Computed values

1. TaTi₂Ru₃ (P4/mmm, No. 123): r2SCAN mean density of states in a window of roughly ±0.2 eV centred on EF 0.578 states/eV per atom
2. NbAu4 (I4/m), -2.4% uniaxial strain along [001], other dimensions held: vdW-DF-cx mean density of states in a window of roughly ±0.2 eV centred on EF 0.982 states/eV per atom, E_strained − E_unstrained 7.454 meV/atom, axial stress under uniaxial loading (tensile positive) -5.564 GPa
3. CsCl-type RhIn (Pm-3m), -2% biaxial strain in the (001) plane: r2SCAN mean density of states in a window of roughly ±0.2 eV centred on EF 0.337 states/eV per atom, mean Fermi speed 6.539 10⁵ m/s, direction-averaged in-plane stress σip (positive for tension) -0.199 GPa
4. BaCu₃In (I4mm, No. 107), lattice fixed to that of BaAg₃In: r²SCAN+SOC mean density of states in a window of roughly ±0.2 eV centred on EF 0.435 states/eV per atom
5. LaRhGa (C2/m, No. 12), lattice fixed to that of LaCuGa: r²SCAN+rVV10 mean density of states in a window of roughly ±0.2 eV centred on EF 0.708 states/eV per atom
6. Ti₄AlC₂Se (P6̄m2, No. 187), lattice fixed to that of Ti₄GaC₂Se: r2SCAN mean density of states in a window of roughly ±0.2 eV centred on EF 0.248 states/eV per atom
7. Rh (Fm3̄m, No. 225): r²SCAN-L mean density of states in a window of roughly ±0.2 eV centred on EF 1.386 states/eV per atom, mean Fermi speed 5.845 10⁵ m/s
8. Zr₃NiO (Cmcm, No. 63): HSE06 mean density of states in a window of roughly ±0.2 eV centred on EF 0.459 states/eV per atom
9. La₂CoSn (R3m, No. 160), ε_biax = +1.6% in the (112̄0) plane: LDA mean density of states in a window of roughly ±0.2 eV centred on EF 0.986 states/eV per atom, mean Fermi speed 2.154 10⁵ m/s, E_strained − E_unstrained 2.108 meV/atom, direction-averaged in-plane stress σip (positive for tension) 0.753 GPa
10. HfNi2Si2 (I4/mmm), at 10 GPa: WC mean density of states in a window of roughly ±0.2 eV centred on EF 0.529 states/eV per atom
11. Ta₂WNb (F4̄3m, No. 216): HSEsol mean density of states in a window of roughly ±0.2 eV centred on EF 0.845 states/eV per atom, mean Fermi speed 7.522 10⁵ m/s
12. HfCoGe₂ (P4/nmm, No. 129), ε_biax = +4.5% in the (110) plane: vdW-DF2 mean density of states in a window of roughly ±0.2 eV centred on EF 0.556 states/eV per atom
13. Hf₂MoFe (Fm3̄m, No. 225): HSE06 mean density of states in a window of roughly ±0.2 eV centred on EF 1.044 states/eV per atom, Voigt–Reuss–Hill shear modulus 64.34 GPa, E_VRH 170.8 GPa, C11 313.4 GPa, C12 90.49 GPa, C44 43.78 GPa
14. MnAu₂ (Immm, No. 71), lattice fixed to that of MnPt₂: r2SCAN mean density of states in a window of roughly ±0.2 eV centred on EF 0.326 states/eV per atom, mean Fermi speed 8.151 10⁵ m/s, electron spin polarization in an energy window around EF -21.02 %, largest local spin magnetic moment μ_spin 4.085 μ_B; vs measured: unstrained MnAu2 (I4/mmm): ordered moment 3.5 μB (for Mn)
15. SbRh₃ (Pm3̄m, No. 221): vdW-DF3-opt2 mean density of states in a window of roughly ±0.2 eV centred on EF 0.581 states/eV per atom, mean Fermi speed 3.259 10⁵ m/s
16. BaPdZn₂Ge (Imm2, No. 44), P = 2 GPa: r2SCAN mean density of states in a window of roughly ±0.2 eV centred on EF 0.337 states/eV per atom
17. Lu₃RhNi₂ (P4/mmm, No. 123): AM05 mean density of states in a window of roughly ±0.2 eV centred on EF 0.582 states/eV per atom
18. BaTeSe2 (P4mm), -1% biaxial strain in the (001) plane: BEEF-vdW (remark: doubtful: the k-points may have missed a band edge, or a crossing of bands) mean density of states in a window of roughly ±0.2 eV centred on EF 0.020 states/eV per atom
19. VWS4 (Amm2): vdW-DF-cx mean density of states in a window of roughly ±0.2 eV centred on EF 0.437 states/eV per atom, electron spin polarization in an energy window around EF -20.39 %, largest local spin magnetic moment μ_spin 0.410 μ_B
20. Sc3ZnGa3Ge2 (P-62m): r2SCAN mean density of states in a window of roughly ±0.2 eV centred on EF 0.396 states/eV per atom
21. Ta5Mo3 (Cmmm): r2SCAN mean density of states in a window of roughly ±0.2 eV centred on EF 0.826 states/eV per atom
22. ordered MoS₀.₅SeTe₀.₅ (P3m1, No. 156), lattice fixed to that of Hf₂SSe₂Te: LDA mean density of states in a window of roughly ±0.2 eV centred on EF 0.922 states/eV per atom, largest local spin magnetic moment μ_spin 0.000 μ_B
23. Mo₂Ir (P6̄m2, No. 187): r2SCAN mean density of states in a window of roughly ±0.2 eV centred on EF 0.840 states/eV per atom
24. AlY₂Sc (P4/mmm, No. 123): LDA mean density of states in a window of roughly ±0.2 eV centred on EF 1.239 states/eV per atom, mean Fermi speed 2.163 10⁵ m/s
25. VMnIn₂ (F4̄3m, No. 216): r2SCAN mean density of states in a window of roughly ±0.2 eV centred on EF 0.958 states/eV per atom, mean Fermi speed 3.371 10⁵ m/s, electron spin polarization in an energy window around EF 14.81 %, largest local spin magnetic moment μ_spin 4.284 μ_B
26. HfZr₂Zn₃ (P4/mmm, No. 123): WC mean density of states in a window of roughly ±0.2 eV centred on EF 0.258 states/eV per atom
27. WPt2Cu (P4/mmm), -0.75% biaxial strain in the (100) plane: rev-vdW-DF2 mean density of states in a window of roughly ±0.2 eV centred on EF 0.461 states/eV per atom, mean Fermi speed 5.416 10⁵ m/s, E_strained − E_unstrained 2.235 meV/atom, direction-averaged in-plane stress σip (positive for tension) -3.263 GPa
28. Sr₂AgAuNi₂Si₄ (C222, No. 21): r2SCAN mean density of states in a window of roughly ±0.2 eV centred on EF 0.521 states/eV per atom
29. MoCuAl₄ (I4/mmm, No. 139), lattice fixed to that of TiCuAl₄: WC mean density of states in a window of roughly ±0.2 eV centred on EF 0.158 states/eV per atom
30. Y₃GeS₂ (P3̄m1, No. 164): r2SCAN mean density of states in a window of roughly ±0.2 eV centred on EF 0.288 states/eV per atom, direction-averaged Drude plasma frequency 3.842 eV, intraband plasma frequency ωp (E ∥ ab) 3.961 eV, c-axis Drude plasma frequency 3.593 eV, direction-averaged resistivity scaling figure of merit (ρ0λ) 22.46 10⁻¹⁶ Ω m², ρλ perpendicular to the c-axis 21.20 10⁻¹⁶ Ω m²
31. TiNi2Cu (P4/mmm): HSE06 mean density of states in a window of roughly ±0.2 eV centred on EF 0.255 states/eV per atom, mean Fermi speed 6.404 10⁵ m/s
32. ZrVN₂ (Pmma, No. 51), lattice fixed to that of ZrTiN₂: r2SCAN mean density of states in a window of roughly ±0.2 eV centred on EF 0.341 states/eV per atom, electron spin polarization in an energy window around EF 19.11 %, largest local spin magnetic moment μ_spin 1.199 μ_B